We ran VASP (PBE+U) on Hg–O in GaN and found that its nonradiative hole capture barrier is 0.0257 eV, its decimal logarithm of the coefficient of hole capture is -6.71 cm³/s and its emission energy is 2.59 eV.

When a (11-1)-oriented RuSb2Te surface (P-1, #2) (differently terminated) is calculated with r²SCAN+rVV10 (remark: may be polar), the surface energy γ is 0.99 J m-2.

We ran DFT-r2SCAN on Rh2HfGe (I4/mmm) and found that its atomic volume is 15.3 Å3/atom.

When rhombohedral BaTiO3 is calculated with r²SCAN+rVV10, the atomic volume is 12.8 Å3/atom. When it is measured, the volume is 12.84 Å³/atom (diffraction).

We ran DFT-PBEsol on 1e15 cm⁻³ doped Al2Ga2As3P of thickness 1.4 µm and found that its excess energy over the binary phases is 16.0 meV per atom.

We ran DFT-r2SCAN on RhGeAs (Pmn21) and found that its crystallographic density Dx is 8.20 g/cm^3, its ΔE vs. competing phases is 41 meV per atom, its cohesive energy (E_coh) is 4.49 eV/atom and its density of states at the Fermi energy is 0.23 per eV per atom.

When Nd2O2Se (I4/mmm, #139) is calculated with DFT-HSE06 (remark: 4f levels left out), the calculated smallest direct gap is 3.39 eV.

When KVO2(OH)2 (Fdd2, #43) (compare: mixture) is calculated with DFT-PBEsol, the V0 (PBEsol) is 13.28 Å3/atom and the PBEsol formation enthalpy ΔHf at 0 K is -1.895 eV/atom.